First-principles data

[PET-OMat-S (machine-learned potential)] Ta4RhFe3 (#123) (remark: without LO-TO splitting): top zone-centre optical mode = 204 cm^-1
[PET-OMat-S (machine-learned potential)] Ge3Sn8C (#156), under biaxial strain of +1.5% in the (0001) plane: strain-induced change in total energy = 3.461 meV/atom, ⟨σ∥⟩ (tension positive) = 1.203 GPa
[r2SCAN] In4SbAs3Ge4S4 (R3m), on the lattice of In4SbAs3Sn4S4: electronic density of states near the Fermi level (within about 0.4 eV) = 0.085 states/eV per atom
[r2SCAN] CrRuP (Pnma), at 2.5 GPa (remark: doubtful: the gap is so narrow that the bands may be crossed or inverted): theoretical min. direct gap = 0.269 eV
[CAM-B3LYP] PoBiBr (#156): theoretical band gap = 3.3 eV
[r2SCAN] Hf2N2Se (#194): median photon energy of the optical transitions = 6.044 eV
[HSE06] stannite copper cadmium tin sulfide, +1% [100] uniaxial strain, lateral dimensions fixed: average distance from each atom to its closest neighbor = 2.386 Å, shortest center-to-vertex distance in the Cu coordination polyhedron = 2.352 Å, distance from copper to the furthest atom in its first coordination sphere = 2.352 Å
[r2SCAN] PtSn4 (#68): average volume per atom = 24 Å3/atom [expt.: volume = 23.39 Å³/atom (diffraction)]
[MACE-MPA-0 (machine-learned potential)] Pb5Sn2Te7 (Immm), Immm order with 29% unlike pairs: energy measured from that of the Immm ordering with an unlike-pair fraction of 48% = 0.649 meV/atom
[PET-OMat-S+D3(BJ) (machine-learned potential)] zinc-blende ZnS (#216): formation energy from the elements = -0.9 eV/atom [expt.: formation enthalpy = -203 kJ/mol (zinc blende, 298 K)]
[SevenNet-0 (machine-learned potential)] Cu6GaSb (#25), P = 5 GPa: average volume per atom = 13 Å3/atom
[r2SCAN] rhombohedral Lu6MoO12: average volume per atom = 13 Å3/atom
[PBEsol] Fe2CoNiGe8 (Immm), +1.6% biaxial strain in the (010) plane, other dimensions held: average distance from each atom to its closest neighbor = 2.305 Å, shortest center-to-vertex distance in the Ni coordination polyhedron = 2.301 Å, distance from nickel to the furthest atom in its first coordination sphere = 2.368 Å
[r2SCAN] Zr3HfO8 (Pmm2): density = 7.160 g/cc, average distance from each atom to its closest neighbor = 2.068 Å, lattice parameter a = 3.593 Å, unit cell dimension b = 7.184 Å, lattice constant c = 5.212 Å, mean distance d_avg of the 4 nearest atoms from the Hf site = 2.058 Å
[TM] CsBaHgBi (F-43m), on the lattice of RbBaHgBi: reciprocal of the direction-averaged inverse hole effective mass = 0.284 mₑ
[PBEsol] CoPt2Ni9 (#164), +1% biaxial (0001) strain at constant perpendicular cell length: average distance from each atom to its closest neighbor = 2.489 Å, shortest center-to-vertex distance in the Co coordination polyhedron = 2.474 Å, distance from cobalt to the furthest atom in its first coordination sphere = 2.544 Å